Computed values

r²SCAN run on Ni3Sn in P63/mmc, -2% uniaxial strain along [0001] (remark: doubtful: the average over energy may be far from the value at the Fermi level itself, and can even change the other way) finished: mean density of states in a window of roughly ±0.2 eV centred on EF = 0.571 states/eV per atom
r²SCAN run on V6AlSn in Pm-3, #200 (remark: doubtful: the cells may be in different spin or electronic states, so their differences needn't come from the stated change) finished: mean density of states in a window of roughly ±0.2 eV centred on EF = 1.011 states/eV per atom, VRH shear modulus G = 53.86 GPa, Hill Young's modulus EH = 146.1 GPa, elastic tensor component C11 = 275.2 GPa, elastic tensor component C12 = 116.3 GPa, elastic tensor component C44 = 41.33 GPa
r²SCAN run on Fe4CoPd2Ni in I4/mmm, +1.2% biaxial strain in the (001) plane finished: mean density of states in a window of roughly ±0.2 eV centred on EF = 0.828 states/eV per atom, spin polarisation near the Fermi level = -70.68 %, maximum spin magnetic moment on a single atom = 3.172 μ_B, orbital magnetic moment of the most magnetic element = 0.061 μ_B, strain energy Es = 1.337 meV atom⁻¹, mean in-plane stress σ∥ (positive = tensile) = 1.467 GPa
PBEsol+SOC run on RbMnSb in P4/nmm, #129, on the lattice of RbMnBi finished: mean density of states in a window of roughly ±0.2 eV centred on EF = 0.692 states/eV per atom, maximum spin magnetic moment on a single atom = 3.869 μ_B, largest magnitude of the atomic orbital moment μL = 0.051 μ_B [experiment: unstrained RbMnSb (P4/nmm): ordered moment 4.22 μB (for Mn, at 9.9 K, by neutron diffraction)]
LAK run on Pt4S in P-421c, #114 (remark: doubtful: the average over energy may be far from the value at the Fermi level itself, and can even change the other way) finished: mean density of states in a window of roughly ±0.2 eV centred on EF = 0.461 states/eV per atom
r2SCAN+D3(BJ) run on Re2SnS6 in P3m1, #156 finished: mean density of states in a window of roughly ±0.2 eV centred on EF = 0.427 states/eV per atom
r2SCAN+rVV10 run on Sr2Ti2As2OF2 in I4/mmm, on the lattice of Sr2Ti2Sb2OF2 finished: mean density of states in a window of roughly ±0.2 eV centred on EF = 0.391 states/eV per atom
GGA-PBEsol run on HfSc2Ga4 in Immm, #71, on the lattice of HfTi2Ga4 finished: mean density of states in a window of roughly ±0.2 eV centred on EF = 0.824 states/eV per atom
GGA-PBEsol run on Zr2CoNiSi2 in C2/m, #12, -0.75% uniaxial strain along [100] finished: mean density of states in a window of roughly ±0.2 eV centred on EF = 0.558 states/eV per atom, strain energy Es = 0.689 meV atom⁻¹, axial stress under uniaxial loading (tensile positive) = -2.190 GPa
r²SCAN run on BeSnGe2As4 in I-42m, #121 finished: mean density of states in a window of roughly ±0.2 eV centred on EF = 0.413 states/eV per atom
HSE run on MnFe3Co3 in Fmm2, #42, -1.2% uniaxial strain along [010] finished: mean density of states in a window of roughly ±0.2 eV centred on EF = 0.272 states/eV per atom, spin polarisation near the Fermi level = -15.66 %, maximum spin magnetic moment on a single atom = 3.783 μ_B
LDA run on PuCoC2 in Amm2, #38, +2.25% biaxial strain in the (001) plane, other dimensions held finished: mean density of states in a window of roughly ±0.2 eV centred on EF = 1.935 states/eV per atom, average vF = 0.770 10⁵ m/s, spin polarisation near the Fermi level = 86.46 %, maximum spin magnetic moment on a single atom = 4.750 μ_B
r²SCAN run on YNiIn in C2/m, #12 finished: mean density of states in a window of roughly ±0.2 eV centred on EF = 0.597 states/eV per atom, energy relative to the P-62m phase = 25.32 meV atom⁻¹
PBEsol+U run on UAu2Si2 in P4/nmm (remark: not the ground state) finished: mean density of states in a window of roughly ±0.2 eV centred on EF = 1.690 states/eV per atom, spin polarisation near the Fermi level = 81.29 %, maximum spin magnetic moment on a single atom = 2.350 μ_B [experiment: UAu2Si2 (tetragonal ThCr2Si2 type, I4/mmm): ordered moment 0.9 μB (single crystal, for U, 2 K, single-crystal neutron diffraction with bulk magnetization)]
rev-vdW-DF2 run on Hf2ReS5Te in Cm, #8 (remark: doubtful: the average over energy may be far from the value at the Fermi level itself, and can even change the other way) finished: mean density of states in a window of roughly ±0.2 eV centred on EF = 0.394 states/eV per atom
MVS run on BaMg2Cu3 in P4/mmm, #123 finished: mean density of states in a window of roughly ±0.2 eV centred on EF = 0.495 states/eV per atom
r2SCAN-L run on AgCu3Zn4 in P4/mmm, #123 finished: mean density of states in a window of roughly ±0.2 eV centred on EF = 0.243 states/eV per atom
HSE run on Au2SnSb in P4/mmm, #123 finished: mean density of states in a window of roughly ±0.2 eV centred on EF = 0.379 states/eV per atom, average vF = 12.55 10⁵ m/s
r²SCAN run on V2RhPt in Cmmm, #65 finished: mean density of states in a window of roughly ±0.2 eV centred on EF = 0.852 states/eV per atom, average vF = 4.234 10⁵ m/s, VRH shear modulus G = 128.1 GPa, Hill Young's modulus EH = 330.2 GPa, ν (Hill average) = 0.289, isotropic aggregate VP = 5.978 km s⁻¹
GGA-PBEsol run on V4Pt3Co in P4/mmm, #123, on the lattice of V4Ru3Co finished: mean density of states in a window of roughly ±0.2 eV centred on EF = 1.664 states/eV per atom, spin polarisation near the Fermi level = 4.98 %, maximum spin magnetic moment on a single atom = 0.294 μ_B
v2-sregTM run on CuPt3Au3In3 in P3m1, #156 finished: mean density of states in a window of roughly ±0.2 eV centred on EF = 0.351 states/eV per atom
r2SCAN+SOC run on ordered BaZn0.5Mg0.5 in Imm2, #44, on the lattice of Ba2ZnAl (remark: doubtful) finished: mean density of states in a window of roughly ±0.2 eV centred on EF = 0.940 states/eV per atom
HSE run on Ba2Zn2Pb in C2/c, #15 finished: mean density of states in a window of roughly ±0.2 eV centred on EF = 0.528 states/eV per atom
GGA-PBEsol run on CrMn3S6 in R-3, #148 finished: mean density of states in a window of roughly ±0.2 eV centred on EF = 0.510 states/eV per atom, spin polarisation near the Fermi level = 3.17 %, maximum spin magnetic moment on a single atom = 2.329 μ_B